First-principles data

Experimentally, unstrained RuAl (Pm-3m) has a bulk modulus of 208 GPa (polycrystal, experimental column of Table 8). At the DFT-LDA level, RuAl (P213) (on the lattice of RuSi) shows a bulk elastic modulus of 273 GPa.
At the rev-vdW-DF2 level, Na₃HF₂ (C2/m) (ε_[100] = +1.6%, uniaxial) (remark: doubtful) shows a hole effective mass mh* harmonically averaged over directions of 3.146 m0.
According to DFT-LDA, the iron zinc telluride FeZnTe₂ (P-4m2) has a maximum atom-resolved spin moment of 2.922 μB.
According to GW (G₀W₀@PBE), RbPbI₂Br (P4/mmm) (pressurized to 2 GPa) has a calculated min. direct gap of 1.841 eV.
At the DFT (PBEsol) level, ordered Sn₀.₂Si₀.₈C (P3m1) (ε_[0001] = +1%, uniaxial) shows an avg. transverse strain εT of -0.113 %.
According to revPBE, a sheet of MnCl2 (on the lattice of CoCl2) has an electron affinity χ of 4.34 eV.
At the PET-MAD-S 1.6 (machine-learned potential) level, La3Tl (Pm-3m) (+1.5% biaxial strain in the (001) plane, other dimensions held) shows an energy relative to the unstrained structure of 3.916 meV atom⁻¹ and a half-trace of the in-plane stress tensor (compression negative) of 1.289 GPa.
At the r2SCAN+D3(BJ) level, Pt4S3Se5 (P3m1) (+2.4% biaxial strain in the (0001) plane) shows an electronic DOS in a window of about ±0.4 eV centered on the Fermi energy of 0.198 states/eV per atom, an energy relative to the unstrained structure of 13.13 meV atom⁻¹ and a half-trace of the in-plane stress tensor (compression negative) of 4.298 GPa.
At the r2SCAN meta-GGA level, InGa2Al2As5 (Cm) (+1% biaxial strain in the (001) plane) shows a me* of 0.08 m0.
According to PET-OMat-S (machine-learned potential), pyrophanite (MnTiO₃) (-4.5% (0001) biaxial strain) has an energy relative to the unstrained structure of 51.81 meV atom⁻¹ and a half-trace of the in-plane stress tensor (compression negative) of -16.83 GPa.
At the r2SCAN meta-GGA level, the vanadium oxide VO₂ (I4/mmm) (-1% (100) biaxial strain) shows a magnetic moment of 0.33 μB/atom.
At the SevenNet-0 (machine-learned potential) level, InSn intermetallic (C222) shows a ΔHf of 0.02 eV atom⁻¹.